DFT results

According to GFN1-xTB (tight binding), CuPt-ordered InGaP₂ (biaxially strained by +1% in the (101̄0) plane) has an energy relative to the unstrained cell of 1.928 meV/atom and a mean in-plane stress, positive in tension of 1.276 GPa. According to r²SCAN, InS (space group Pnnm) has a volume of 24.8 Å³ per atom. In the lab, it shows a volume of 23.29 Å³/atom (diffraction). At the GGA-PBEsol level, CsAgPtF₆ (space group P312) shows a shear modulus (Hill average) of 6.53 GPa, a Young's modulus (Hill average) of 17.85 GPa, an elastic constant C11 of 39.65 GPa, an elastic constant C12 of 29.44 GPa and an elastic constant C13 of 15.12 GPa. According to HSE06, Al₈C₂S₇O (space group Cm) has a theoretical band gap of 3.09 eV. At the GGA-PBEsol level, NiPtCu8 (space group P4/m) shows a bulk modulus of 185 GPa. According to GGA-PBEsol, alpha-BaHfP₂O₈ (remark: without LO-TO splitting) has a highest zone-center phonon frequency of 1173 cm⁻¹. At the SevenNet-0 (machine-learned potential) level, MgGa₂Te₂Se₂ (space group C2) shows a bulk modulus of 27 GPa. According to LDA, Ga₂AlAsS₃ (space group Cm) has a theoretical smallest direct gap of 0.839 eV.